First-principles data

MgAuP(11-20) slab (P3m1), 4.1 Å film / DFT-r2SCAN / calculated minimum direct band gap: 1.263 eV
Mg2Si2P3As (C2), antimony atom occupying a phosphorus lattice site (site 2 of 2), 1 in 12 / DFT-PBEsol / calculated largest energy gap near the Fermi level: 0.998 eV / calculated E_gap (HOMO-LUMO): 0.998 eV
W3MoCr2 (P4/mmm) / DFT (LDA) (remark: doubtful: it includes the strain energy of another functional's geometry) / formation energy: 0.07 eV per atom
Hf3Cu4Si4 (C2/m), indium atom occupying a silicon lattice site (3-fold site), 1 in 12 / r2SCAN+D3(BJ)+SOC (remark: doubtful: it includes the strain energy of another functional's geometry) / energy of substitution: 1.70 eV
Ti4CuAg11 (Pm-3m) / MACE-MPA-0 (machine-learned potential) / formation energy: 0.11 eV per atom
CuAgHgSnTe4 (C2) / DFT-PBEsol / density: 6.694 g/cm3 / ⟨dNN⟩: 2.633 Å / average nearest-neighbor distance around Cu (CN = 4): 2.539 Å / average nearest-neighbor distance around Ag (CN = 4): 2.730 Å
WSeTe (Pmmn), nanosheet, 1 layer / DFT-HSE06 / electron affinity χ: 3.51 eV
Pd2Al (Pnma), (001) surface, 3.9 Å film / DFT-PBEsol (remark: doubtful) / DOS within ~0.2 eV of EF: 0.517 states/eV per atom
PbFe2HfO6 (Amm2), neutral O interstitial, 30-atom cell, from the pure elements / BEEF-vdW (remark: not the ground state; doubtful: it includes the strain energy of another functional's geometry) / defect formation energy: 0.53 eV
Mo5S7SeTe2, iodine atom occupying a tellurium lattice site (site 2 of 2) in a sheet, 16.7% I / DFT-PBEsol / total magnetization of the cell: 1 μB / highest spin moment of any atom: 0.381 μB
Rh5InAl4(110) slab (P4/mmm), 8.4 Å film / PET-OMat-S (machine-learned potential) / surface energy: 1.62 J/m^2
Co2Al5 (P63/mmc) / DFT-r2SCAN / lattice constant a: 7.606 Å / lattice parameter c: 7.511 Å [experiment: a = 7.656, c = 7.593 Å (D8_11)]
K2HgCl4 (C2/m) / DFT-r2SCAN / average volume per atom: 29.1 Å³/atom [experiment: K2HgCl4 (Pnma): volume 30.60 Å³/atom (diffraction)]
MgZrNi2(010) slab (Amm2), 10.1 Å film / TASK / DOS within ~0.2 eV of EF: 0.651 states/eV per atom
YWO4 (Cmmm), neutral oxygen monovacancy (4-fold site), 24-atom cell / vdW-DF-C09 / DOS within ~0.4 eV of EF: 0.203 states/eV per atom
TaW5Mo4 (P4/mmm), (110) surface, 6.7 Å film / DFT-HSE06 / E_vac − EF: 4.87 eV
Sr3CaPt2Pd (R3m) / DFT (LDA) (remark: doubtful: it includes the strain energy of another functional's geometry) / mixing energy relative to Ca4Pt2Pd and Sr4Pt2Pd in the R-3m structure: 20.31 meV/atom
BaLaCuS3(010) slab (P21/m), 6.1 Å film / DFT-PBEsol / E_vac − E_VBM: 3.95 eV
Ga8P3As3Sb2 (Amm2), Ge substituting for Ga (next to 4 P), 1 in 16 / DFT-PBEsol / lattice constant a: 4.055 Å / lattice constant b: 8.100 Å / lattice parameter c: 22.52 Å / average nearest-neighbor distance at the 4-coordinate dopant site: 2.428 Å / change in cell volume per atom: 0.579 %
In6Sn7(10-11) slab (R-3m), 10.9 Å film / TASK (remark: doubtful: the cells may differ in a second way, such as a distortion that only some of them made, so their differences needn't come from the stated change) / E_vac − EF: 3.72 eV
La4Si3 (I-43d) / WC / formation energy: -0.65 eV per atom
Ca2HgSn(110) slab (Fm-3m), 13.3 Å film / rev-vdW-DF2 (remark: doubtful) / E_vac − EF: 3.49 eV
ZrNiSi (Imm2), (100) surface, 5.9 Å film / DFT-PBEsol / surface energy: 2.44 J/m^2
Sc2NiIn(110) slab (P4/mmm), 11.2 Å film / DFT-PBEsol / E_vac − EF: 3.78 eV